Calculated properties

- monoclinic POF (P21, no. 4), +2.4% uniaxial strain along [001]: LDA V/N 14.4 Å^3/atom
- monoclinic Pt2TiS2Se4 (Cm, no. 8): r2SCAN+D3(BJ) V/N 20.8 Å^3/atom
- CH3Cl3Sn (Pnma): HSE06+D3 V/N 21.4 Å^3/atom [measured: volume = 20.38 Å³/atom (293 K, diffraction)]
- hexagonal copper gallium sulfide Cu2Ga2S5 (P63/mmc, no. 194): rev-vdW-DF2 V/N 18.7 Å^3/atom